{"compound": "In₂Na₂GeS₆", "space_group": "Cc", "system": "ε_[100] = +1.5%, uniaxial", "method": "LDA", "electron band mass [mₑ]": 0.26}
{"compound": "tetragonal lead(II) titanate", "system": "biaxially strained by +2.4% in the (100) plane", "method": "GGA-PBE", "lattice parameter c [angstrom]": 4.874, "crystallographic density D_x [g/cc]": 6.947, "mean nearest-neighbor separation [angstrom]": 1.993, "minimum first-shell coordination distance d_min of Ti [angstrom]": 1.740, "longest Ti–X distance (X = first-shell neighbor) [angstrom]": 1.740, "strain perpendicular to the (100) plane [%]": -1.663, "experiment": "unstrained PbTiO3 (P4mm): density 7.9 g/cm³ (single crystal); unstrained PbTiO3 (P4mm): a = 3.904, c = 4.157 Å (295 K, experimental ambient value quoted from Joseph et al.)"}
{"compound": "zinc-blende aluminium nitride", "system": "at 3 GPa", "method": "optB88-vdW", "electron band mass [mₑ]": 0.38}
{"compound": "Ba₂GeO₄ (dibarium germanate)", "space_group": "Pnma", "method": "r²SCAN", "computed lowest direct bandgap [eV]": 5.000}